DFT results

compound  space group  system  measured  method  remark  result
Ba2Au4Zn3Ga  #115  biaxially strained by +4.5% in the (001) plane  -  r²SCAN+D4  -  theoretical band gap 0.00 eV
Fe2IrZn  #65  moments aligned in the same direction  -  LDA (VWN)  -  density of states within about 0.4 eV of the Fermi level 0.991 states/eV per atom; spin polarisation near the Fermi level -25.14 %; largest spin moment on one atom 2.264 μB
UIr3B2  #191  +1.5% [0001] uniaxial strain, lateral dimensions fixed  -  r2SCAN  -  magnetic moment 0.34 μB/atom
RuAlO3  #148  -  -  r²SCAN-L  -  density of states within about 0.2 eV of the Fermi level 0.342 states/eV per atom; spin polarisation near the Fermi level -99.68 %; largest spin moment on one atom 0.871 μB
CoNi2InSb  #187  +1.5% [1-100] uniaxial strain, lateral dimensions fixed  -  MACE-MPA-0 (machine-learned potential)  -  energy relative to the unstrained cell 2.207 meV/atom; uniaxial stress, positive in tension 2.944 GPa
bcc iron  #229  biaxially strained by +2% in the (110) plane  unstrained Fe (bcc, Im-3m): magnetic anisotropy constant = 0.0481 MJ/m³ (298 K, K1); unstrained Fe (α, Im-3m): ordered moment = 2.175 μB (for Fe, 300 K, spin moment)  PBEsol  -  density of states within about 0.2 eV of the Fermi level 0.948 states/eV per atom; mean Fermi velocity 4.066 10⁵ m/s; spin polarisation near the Fermi level 44.32 %; largest spin moment on one atom 2.133 μB; magnetocrystalline anisotropy (positive for an easy axis) -0.017 meV/atom; magnetocrystalline anisotropy per volume (positive for an easy axis) -0.250 MJ/m³
Sc2AsSb  #74  -  -  r2SCAN  -  density 5.162 g/cm³; mean distance to the nearest neighbour 2.807 Å; lattice constant a 8.024 Å; lattice constant b 11.38 Å; lattice constant c 8.077 Å
Hf3TaN  Pm-3m  -  -  TM  -  formation energy -0.75 eV/atom
MgFeF6  R-3  -  -  PBEsol  -  volume 12.5 Å³/atom
Ga7AlN8  #8  pressurized to 2 GPa  -  PBEsol  -  hole mass (harmonic mean over directions) 0.535 m_e
cristobalite-type germanium dioxide  #92  -  GeO2 (P42/mnm): volume = 9.21 Å³/atom (diffraction)  r2SCAN  -  volume 14.7 Å³/atom
TiVB6  #8  -  -  HSE06  -  density of states within about 0.2 eV of the Fermi level 0.159 states/eV per atom; shear modulus (Hill average) 260.2 GPa; Young's modulus (Hill average) 588.6 GPa; Poisson's ratio (Hill average) 0.131; longitudinal speed of sound in a polycrystal 11.97 km/s; transverse speed of sound in a polycrystal 7.802 km/s
CdHg4S2Se3  #44  -  -  PBEsol  -  formation energy -0.28 eV/atom
C15 ZrCo2  -  +1.5% biaxial (001) strain at constant perpendicular cell length  -  EAM (force field)  -  lowest optical phonon at the zone centre (negative if imaginary) 96.89 cm⁻¹
Sc3Cu2Zn  #123  -  -  PET-OMAD-S (machine-learned potential)  -  elastic constant C44 57.08 GPa; Poisson's ratio (Hill average) 0.287; longitudinal speed of sound in a polycrystal 5.151 km/s; transverse speed of sound in a polycrystal 2.813 km/s; elastic Debye temperature 363.2 K
Rb2MgH4  #139  -  -  MACE-MPA-0 (machine-learned potential)  -  elastic constant C44 9.87 GPa; Poisson's ratio (Hill average) 0.258; longitudinal speed of sound in a polycrystal 3.979 km/s; transverse speed of sound in a polycrystal 2.273 km/s; elastic Debye temperature 288.3 K
C10H4Cl2N2S  P-1  at 1.5 GPa  -  PBEsol+D3(BJ)  -  theoretical smallest direct gap 1.438 eV
Y5Ge3  #193  pressurized to 3 GPa  -  PBEsol  -  density of states within about 0.4 eV of the Fermi level 0.634 states/eV per atom
Au6ZnGa  #65  -  -  vdW-DF3-opt2  doubtful: it includes the strain energy of another functional's geometry  energy relative to the Fmmm order -0.583 meV/atom
Sr5N2Se2  #12  biaxially strained by -3% in the (001) plane  -  MACE-MPA-0 (machine-learned potential)  -  energy relative to the unstrained cell 13.26 meV/atom; mean in-plane stress, positive in tension -2.606 GPa
MgBiSeS  #160  -  -  r2SCAN  -  volume 23.0 Å³/atom
NaH (sodium hydride)  #225  -  -  PET-OMat-S (machine-learned potential)  -  shear modulus (Hill average) 17.52 GPa; Young's modulus (Hill average) 43.18 GPa; elastic constant C11 47.73 GPa; elastic constant C12 16.42 GPa; elastic constant C44 18.89 GPa; Poisson's ratio (Hill average) 0.232
Y4SnSbS2  #10  biaxially strained by -2.4% in the (010) plane  -  MACE-MPA-0 (machine-learned potential)  -  energy relative to the unstrained cell 10.90 meV/atom; mean in-plane stress, positive in tension -2.950 GPa
Fe2NiAl3  #123  -  -  r2SCAN  -  formation energy -0.34 eV/atom
Ca2MgHgP4  #119  -  -  r2SCAN  -  volume 20.8 Å³/atom
Ba2HgAs2  Cmc21  -1.6% biaxial strain in the (001) plane  -  r2SCAN  -  energy relative to the unstrained cell 3.642 meV/atom; mean in-plane stress, positive in tension -1.084 GPa
Al6Te2Se3S  #156  +2% biaxial (0001) strain at constant perpendicular cell length  -  rev-vdW-DF2  -  hole mass (harmonic mean over directions) 0.405 m_e; energy relative to the unstrained cell 6.576 meV/atom; mean in-plane stress, positive in tension 1.972 GPa
GdPdGe  #189  -  -  MVS  -  density of states within about 0.2 eV of the Fermi level 0.282 states/eV per atom; spin polarisation near the Fermi level 10.23 %; largest spin moment on one atom 6.825 μB
BaAgPbGa2  #44  -  -  SevenNet-l3i5 (machine-learned potential)  -  formation energy -0.37 eV/atom
C4O2Se4  #14  pressurized to 1.5 GPa  -  DD-RSH-CAM+SOC  -  theoretical smallest direct gap 4.296 eV
K4IrS4  C2/m  -  -  PBEsol  not the ground state  bulk modulus 21 GPa
ilmenite magnesium metastannate  -  -  -  SOGGA11  -  theoretical smallest direct gap 3.607 eV